First-principles data

- Mg3Zn2O5 in Immm, (010) surface, 8.6 Å film: DFT (r2SCAN) computed band gap E$_g$ 3.11 eV
- KBiS2 in R-3m, (10-10) surface, 7.2 Å film: DFT (PBEsol) ionization potential (IP) 4.40 eV
- ordered Mg$_{0.5}$Zn$_{0.5}$O in Pmn2$_1$, no. 31, substitutional Li on the Zn site, 1 out of 8: DFT (PBE) unit cell dimension a 3.281 Å, length of lattice vector b 5.678 Å, unit-cell edge length c 5.227 Å, avg. dopant–NN distance (4 neighbors) 2.015 Å, ΔV$_{atom}$/V$_{atom}$ -0.860 %
- B1 aluminum nitride, (110) slab, 22.9 Å thick film: DFT-LDA conduction band minimum below the vacuum level 3.56 eV [experimental value: AlN (wurtzite, P63mc): electron affinity 1.9 eV (298 K)]
- WC-type molybdenum monocarbide, neutral Mo vacancy defect, periodic cell with 36 atoms: DFT (r2SCAN) average nearest-neighbor outward relaxation at the defect site 0.109 Å, largest displacement magnitude among host-lattice atoms 0.132 Å
- CoSe (cobalt(II) selenide) in P4/nmm, no. 129, 2D sheet, 4-layer-thick film: PBE+D3(BJ) computed band gap E$_g$ 0.00 eV
- TaW3Se8 in P-6m2, P substituting for Se (site 2 of 4), 12.5% P: rev-vdW-DF2 (remark: doubtful) density of states within about 0.4 eV of the Fermi energy 0.381 states/eV per atom
- HfO$_2$ (hafnium oxide) in Pca2$_1$, no. 29, (100) slab, 5.2 Å thick film: AM05 conduction band minimum below the vacuum level 3.08 eV [experimental value: HfO2 (phase not stated): electron affinity 2.7 eV]
- In$_2$NAs in Pmn2$_1$, no. 31, (100) slab, 3.9 Å thick film: DFT (PBE) surface energy per unit area 0.28 J/m²
- PtNiAl3 in P3m1, (11-20) surface, 4.1 Å film: DFT-LDA (remark: doubtful) density of states within about 0.2 eV of the Fermi energy 0.520 states/eV per atom
- rock-salt aluminum arsenide: PET-MAD-S 1.6 (machine-learned potential) cell volume per atom 18.3 Å³ per atom [experimental value: AlAs (F-43m): volume 22.67 Å³/atom (diffraction)]
- ZnS in I-4m2, neutral Zn vacancy, under -1% of biaxial strain in the (001) plane, 32-atom cell: DFT (PBEsol) average nearest-neighbor outward relaxation at the defect site -0.103 Å, largest displacement magnitude among host-lattice atoms 0.105 Å